First-principles data

Task: estimate the PBE result for a (010)-oriented surface of sinoite (Si2N2O) (11.0 Å slab).
Answer: ionisation energy 6.57 eV

Q: What does PBEsol give for NbTa2Te6 in C2/m, no. 12?
A: The average DOS within approximately ±0.4 eV of the Fermi level is 0.390 states/eV per atom.

Q: What does PET-OMat-S (machine-learned potential) give for a Zn-for-Al substitution (next to 1 Al and 3 S) in ordered AlSe0.5S0.5 in P-6m2, no. 187 (1 out of 16) (remark: doubtful: it includes the strain energy of another functional's geometry)?
A: The substitution energy is 1.05 eV.

Task: estimate the revTPSS result for NiCo2Ti3Si3 in Amm2, no. 38.
Answer: average DOS within approximately ±0.4 eV of the Fermi level 0.740 states/eV per atom

Task: estimate the PBEsol result for a (100)-oriented surface of AlPtCo2 in I4/mmm, no. 139 (7.3 Å slab).
Answer: surface energy σ 2.39 J/m^2

Task: estimate the r2SCAN result for an O-for-N substitution (site 4 of 4) in Al5ScN6 in R3, no. 146 (1 out of 12).
Answer: net spin magnetization integrated over the cell 0.907 Bohr magnetons and maximum local spin moment 0.150 Bohr magnetons

Q: What does PBEsol give for a neutral H monovacancy (site 2 of 2) in LiHS in Pmc21, no. 26 (24-atom supercell)?
A: The average displacement of first-nearest-neighbor atoms away from the defect site is 0.443 Å and the maximum displacement of a host atom from its unrelaxed position is 0.443 Å.

Task: estimate the LDA (VWN) result for Nb2Zr4C3N3 in P-3m1, no. 164.
Answer: average DOS within approximately ±0.4 eV of the Fermi level 0.297 states/eV per atom

Task: estimate the LDA result for ordered In0.5Ga0.5As0.5Sb0.5 in P3m1, no. 156.
Answer: average DOS within approximately ±0.2 eV of the Fermi level 0.127 states/eV per atom

Task: estimate the PBEsol result for a neutral F interstitial in GeSi4C in P3m1, no. 156 (24-atom supercell).
Answer: average DOS within approximately ±0.4 eV of the Fermi level 0.180 states/eV per atom

Task: estimate the HSE06@PBE result for a (11-20)-oriented surface of hexagonal Y2O3 in P-3m1, no. 164 (5.5 Å slab).
Answer: calculated energy band gap 3.65 eV
When bulk Y2O3 (Ia-3) is measured, the band gap is 5.6 eV (approximate value).

Q: What does rVV10 give for S substituting for Cl in β-MgCl2 in P-3m1 (under +1% of biaxial strain in the (0001) plane, 1 in 36)?
A: The a-axis lattice constant is 3.693 Å, the lattice constant c is 5.730 Å, the ⟨d⟩ from the doped site to its 3 NNs is 2.513 Å and the relative change in volume per atom is -0.283 %.

Task: estimate the LDA result for the (100) surface of ZrVNi4 in C2/m (3.9 Å film).
Answer: work function 5.02 eV

Q: What does PBE give for a (0001)-oriented surface of Cu3InO2 in R-3m, no. 166 (13.1 Å slab)?
A: The ionisation energy is 4.34 eV.

Task: estimate the r2SCAN+D3(BJ) result for a two-dimensional crystal of CdTeMoO6 in P-421m, no. 113 (1-layer).
Answer: electron affinity 4.74 eV

Q: What does r2SCAN give for a (010)-oriented surface of ordered Ge0.25Si0.75 in Pmn21, no. 31 (hydrogen-terminated film, 7.8 Å thick) (remark: doubtful: it includes the strain energy of another functional's geometry)?
A: The E_surf with the bulk solid and H2 molecules as reference states is 0.243 J/m^2.

Q: What does PBEsol give for the (010) surface of InScN2 in Cm (3.5 Å film)?
A: The ionisation energy is 4.37 eV.

Q: What does AM05 give for MnAs in Pnma?
A: The magnetization M is 0.81 Bohr magnetons per atom.
As measured, MnAs (hexagonal NiAs-type, P63/mmc) has a saturation moment per atom of 1.7 μB (single crystal, 0 K, magnetization).

Q: What does LDA give for a neutral Ge vacancy (site 4 of 13) in Ge13Si in R3m (42-atom cell, Ge-rich) (remark: doubtful: it includes the strain energy of another functional's geometry)?
A: The energy of formation is 2.49 eV.

Q: What does LDA give for a (001)-oriented surface of anhydrite (CaSO4) (14.0 Å slab) (remark: doubtful: it includes the strain energy of another functional's geometry)?
A: The surface energy σ is 0.49 J/m^2.

Task: estimate the LDA result for a two-dimensional crystal of BiSbS3 in C2/m, no. 12 (2-layer).
Answer: electron affinity 5.19 eV

Task: estimate the PBEsol result for the (110) surface of MgO in Fm-3m (10.4 Å film).
Answer: electron affinity 2.58 eV
Experiment gives MgO (Fm-3m) an electron affinity of 1 eV.

Q: What does HSE06+D3(BJ) give for a two-dimensional crystal of Bi2Te3 in R-3m, no. 166 (3-layer)?
A: The electron affinity is 4.39 eV.
In the lab, Bi2Te3 (R-3m) shows an electron affinity of 5.2 eV.

Q: What does AM05 give for a (100)-oriented surface of ZrNiP2 in P4/nmm, no. 129 (5.4 Å slab)?
A: The work function is 4.08 eV.

Q: What does PBEsol give for a Ba-for-Rb substitution in RbCl in Cmmm, no. 65 (6.25% Ba doping, -1.2% biaxial strain in the (110) plane)?
A: The a-axis lattice constant is 5.432 Å, the cell length b is 5.583 Å, the lattice constant c is 3.841 Å, the ⟨d⟩ from the doped site to its 8 NNs is 3.246 Å and the relative change in volume per atom is 1.051 %.

Q: What does r2SCAN+D4 give for L12 MgAg3 in Pm-3m (remark: doubtful: it includes the strain energy of another functional's geometry)?
A: The enthalpy of formation is -0.12 eV/atom.

Q: What does PBEsol give for a (010)-oriented surface of MoZrHf2C4 in C2/m, no. 12 (6.5 Å slab) (remark: doubtful: it includes the strain energy of another functional's geometry)?
A: The surface energy σ is 3.33 J/m^2.

Q: What does LDA give for Zr5CN4 in R-3m, no. 166?
A: The average DOS within approximately ±0.4 eV of the Fermi level is 0.299 states/eV per atom.

Q: What does PBE give for a (100)-oriented surface of alpha-KHF2 in I4/mcm, no. 140 (8.2 Å slab) (remark: doubtful: it includes the strain energy of another functional's geometry)?
A: The surface energy σ is 0.28 J/m^2.

Q: What does PBE give for a neutral P vacancy in GaAlPSb in P3m1 (36-atom cell, from the pure elements) (remark: doubtful: it includes the strain energy of another functional's geometry)?
A: The energy of formation is 1.85 eV.

Q: What does PBE give for a Co-for-Li substitution in RhLiO2 in I41/amd, no. 141 (1 out of 8)?
A: The net spin magnetization integrated over the cell is 2 Bohr magnetons and the maximum local spin moment is 1.975 Bohr magnetons.

Q: What does PBEsol give for CoFe2VN in Pmmm, no. 47 (remark: doubtful)?
A: The V/N is 10.3 A^3/atom.